Calculated properties

Crystal, Symmetry, System, Theory, Remark, Result, measured
Ru3Co2Al5, P2/m, "uniaxial strain ∥ [100]: +1.5%, transverse dimensions constant", DFT (PBE), -, density of states within about 0.2 eV of the Fermi energy 0.637 states/eV per atom; strain energy 2.761 meV atom⁻¹; uniaxial tensile stress (negative in compression) 4.750 GPa, -
CoCu, Cmmm, -, DFT (PBEsol), -, unit-cell edge length a 2.602 Å; lattice parameter b 4.037 Å; c 4.175 Å; density 9.273 g cm⁻³; average nearest-neighbor distance 2.402 Å; closest interatomic contact involving copper 2.402 Å, -
MnFe3, P4/mmm, "+2% biaxial strain in the (110) plane, other dimensions held", DFT (PBE), -, total magnetic moment per atom 1.91 μ_B/atom, -
SnSi6C7, R3m, -1% biaxial strain in the (0001) plane, DFT (PBEsol), -, direction-averaged hole mass mh (harmonic mean) 0.607 mₑ; strain energy 3.810 meV atom⁻¹; mean in-plane stress (negative in compression) -5.510 GPa, -
Sr2Cd4TlIn, R-3m, -, PET-OMAD-S (machine-learned potential), -, lowest ω_opt(Γ) (< 0 if imaginary) 35.35 cm⁻¹, -
zincblende hafnium carbide, F-43m, -1.5% strain applied along the [001] axis, GLLB-SC, doubtful, electron effective mass m* 0.53 mₑ, -
L12 YPt3, Pm-3m, -, r2SCAN+SOC, -, K0 187 GPa, -
Zn3In2S6, P3m1, +0.75% strain applied along the [1-100] axis, r2SCAN+D3(BJ), -, average strain perpendicular to the loading direction -0.235 %, -
Sn (tin), Fm-3m, -, PW91, -, elastic tensor component C44 14.71 GPa, -
MnFe2Co4Ni5, Pmmm, under 4 GPa, DFT (PBE), -, density of states within about 0.4 eV of the Fermi energy 1.009 states/eV per atom; spin polarization near EF -11.78 %; maximum local spin moment 2.698 Bohr magnetons, -
SiC (silicon carbide), P-6m2, "uniaxial strain ∥ [1-100]: +2%, transverse dimensions constant", GFN1-xTB (tight binding), without LO-TO splitting, highest phonon wavenumber at q = 0 (without LO–TO splitting) 840 cm⁻¹, "unstrained SiC (3-layer polytype, F-43m): highest zone-centre phonon 795 cm⁻¹ (Raman)"
YScAl2N4, Cmmm, under 16 GPa, PET-MAD-S 1.6 (machine-learned potential), -, mean atomic volume 10.3 Å³/atom, -
In3GaN4, C2/m, biaxially strained by +1.6% in the (001) plane, PET-MAD-S 1.6 (machine-learned potential), -, strain energy 6.351 meV atom⁻¹; mean in-plane stress (negative in compression) 5.198 GPa, -
Ba2LaAg3O6, P4/mmm, -, DFT (PBE), doubtful, density of states within about 0.4 eV of the Fermi energy 0.141 states/eV per atom, -
NaNb2O5, Cmmm, -, DFT (r2SCAN), -, enthalpy of formation -2.71 eV/atom, -
MgPbGe2N4, Cm, -, DFT (PBE), -, distance from nitrogen to the closest atom in its first coordination shell 1.835 Å; largest N–ligand distance in the first coordination shell 2.106 Å, -
Al2PN, P-4m2, -, DFT (PBEsol), -, enthalpy of formation -0.80 eV/atom, -
Hg, P6/mmm, -, DFT (PBEsol), -, mean atomic volume 24.5 Å³/atom, Hg (P21/c): volume 45.13 Å³/atom (diffraction)
HfSnSi2O8, I-4m2, -, DFT (r2SCAN), -, calculated lowest direct band-gap energy E_dir 3.210 eV, -
Ta3NbO10, Pm, -, DFT (PBEsol), doubtful: it includes the strain energy of another functional's geometry, enthalpy of formation -2.91 eV/atom, -
YAlO3 (yttrium orthoaluminate), R32, -, MACE-MPA-0 (machine-learned potential), -, K0 174 GPa, YAlO3 (Pnma): bulk modulus 192 GPa (isothermal equation of state from diffraction to 8.8 GPa)
TaNbCl8, P422, -, DFT (PBEsol), doubtful, mean atomic volume 28.3 Å³/atom, -
Ge3Si5, Pm, -1.6% strain applied along the [100] axis, DFT (PBE), -, mean atomic volume 21.4 Å³/atom, -
In4B4As3Sb5, Pmm2, -, optB88-vdW, -, density of states within about 0.4 eV of the Fermi energy 0.160 states/eV per atom, -
TiPtNi2Si8, Cmmm, -, BLYP, -, density of states within about 0.4 eV of the Fermi energy 0.414 states/eV per atom, -
NaCuRe2O8, I-4, -, SevenNet-l3i5 (machine-learned potential), -, mean atomic volume 15.4 Å³/atom, -
Ti3MoAl8, Imm2, biaxially strained by +1.5% in the (001) plane, DFT (r2SCAN), -, density of states within about 0.4 eV of the Fermi energy 0.534 states/eV per atom; strain energy 4.706 meV atom⁻¹; mean in-plane stress (negative in compression) 3.319 GPa, -
AlB3P4, Imm2, -, r2SCAN+D3(BJ), -, density 2.297 g cm⁻³; average nearest-neighbor distance 1.918 Å; unit-cell edge length a 3.238 Å; lattice parameter b 28.82 Å; c 5.680 Å; mean first-shell distance ⟨R⟩ for the P site 1.876 Å, -
YGaTl, P-62m, -, DFT (PBEsol), -, enthalpy of formation -0.45 eV/atom, -
Al8BC5, R-3m, -1.6% strain applied along the [0001] axis, vdW-DF-C09, doubtful, density of states within about 0.4 eV of the Fermi energy 0.187 states/eV per atom, -
Ga2PN, R3m, -, DFT (r2SCAN), -, density of states within about 0.2 eV of the Fermi energy 0.064 states/eV per atom, -
WP (tungsten phosphide), P-6m2, -, DFT (PBEsol), -, enthalpy of formation -0.48 eV/atom, -